Computed values

Formula; Space group; Functional; Result; experiment
Ga2 Hf6 Ni1; P-62m, hexagonal; r²SCAN; avg. Im ε_inter for λ from 800 to 2500 nm 27; -
Al2 Au4 Sc1 Y1; R-3m, rhombohedral; r²SCAN; "unscreened free-carrier plasma energy ħω_p 5.75 eV; minimum unscreened plasma energy over polarizations 5.13 eV; lowest bulk plasmon energy 12.85 eV; −ε1/ε2 at 633 nm 0.54; opaque-surface solar absorptance α_sol 35 %; daylight transmittance of a 10 nm film 30 %"; -
Ir1 Li1 Mg2; Fm-3m, cubic; r²SCAN; "occupation n_5d per Ir atom 8.8; band center ε_5d − EF of occupied Ir states -2.00 eV"; -
Al1 Ir1 Ru1 Sc1; F-43m, cubic; r²SCAN; "electronic density of states N(EF) with SO coupling 0.65 per eV per atom; cohesive energy Ec including the spin-orbit interaction 5.89 eV/atom"; -
Ba1 O12 W4; Im-3m, cubic; r2SCAN+U; magnetization M 0.02 Bohr magnetons per atom; -
As4 Ni7 Ti3; C2/m, monoclinic; r²SCAN; bulk modulus 182 GPa; -
TlPbCrCl6; P312; HSE; max abs(m) in Cr atomic spheres 2.77 μ_B; -
SrLa3Mn3CrO12; R3; HSE; theoretical band gap 0.92 eV; -
K1 O12 P4 Y1; P21, monoclinic; r²SCAN; effective mass of electrons 0.56 m0; -
PaBr3Cl; Cmcm; r2SCAN+rVV10; effective mass of electrons 40.00 m0; -
Ba6Ni7F26; Immm; r2SCAN+U; ΔHf -3.20 eV/atom; -
Rb3La3NpS8; R-3m; r2SCAN+rVV10; magnetization M 0.00 Bohr magnetons per atom; -
F1 K1 O4 S1 Sn1; P-1, triclinic; r2SCAN + SOC; "valence-band spin-splitting energy 0.00 meV; spin-splitting coefficient αVB 0.00 eV Å; spin-orbit-induced spin splitting in the conduction band 0.00 meV; conduction-band spin-splitting coefficient α 0.00 eV Å"; -
NaCuHfS3; Cmcm; HSE; theoretical band gap 1.58 eV; NaCuHfS3 (Pnma): band gap 1.5 eV (powder, diffuse reflectance)
Ga1 Zr5; P4/mmm, tetragonal; r²SCAN; "hyperbolic window width 0.00 eV; avg. Im ε_inter for λ from 800 to 2500 nm 43"; -
Yb2UTaO6; C2/m; r2SCAN+U; ΔHf -3.19 eV/atom; -
Br1 Cu3 F4; C2/c, monoclinic; r²SCAN; ΔHf -1.41 eV/atom; -
MgFe3O(PO4)3; P21/m; r2SCAN+U; me* along b 1.2 m0; -
Au1 P4 Sn5; I4/mmm, tetragonal; r²SCAN; "shear modulus G 37.5 GPa; modulus of elasticity in tension 97.0 GPa; Poisson's coefficient ν 0.29; crystal density 6.98 g/cc; bulk modulus −V(∂P/∂V) 78.7 GPa; A^U 1.1"; -
Ba5 Rh3; P63/mcm, hexagonal; r²SCAN; "PDOS(EF) of barium 5d orbitals per eV per atom of Ba 0.51; PDOS(EF) of rhodium 4d orbitals per eV per atom of Rh 0.23"; -
Ge1 Sc2 Se1; Pmmn, orthorhombic; r²SCAN; "reflectance at a wavelength of 450 nm 42 %; reflectance at a wavelength of 550 nm 41 %; reflectance at a wavelength of 633 nm 42 %; reflectance at a wavelength of 650 nm 43 %"; -
Co1 La2 S1; Cmcm, orthorhombic; r2SCAN+rVV10; "magnitude of CQ(S) 1.09 MHz; highest S NQR frequency 0.551 MHz"; -
Cr1 Ga1 Mo1; I4mm, tetragonal; r²SCAN; "imaginary part of the interband dielectric function at 0.5 eV 40; imaginary part of the interband dielectric function at 0.75 eV 36; imaginary part of the interband dielectric function at 1 eV 24; imaginary part of the interband dielectric function at 1.25 eV 25; imaginary part of the interband dielectric function at 1.5 eV 31; imaginary part of the interband dielectric function at 2 eV 32"; -
Ba1 Bi1 Pt1; P-6m2, hexagonal; r2SCAN+rVV10; "single-crystal elastic constant C11 109 GPa; single-crystal elastic constant C12 79.4 GPa; single-crystal elastic constant C13 33.0 GPa; single-crystal elastic constant C33 59.8 GPa; single-crystal elastic constant C44 22.9 GPa"; -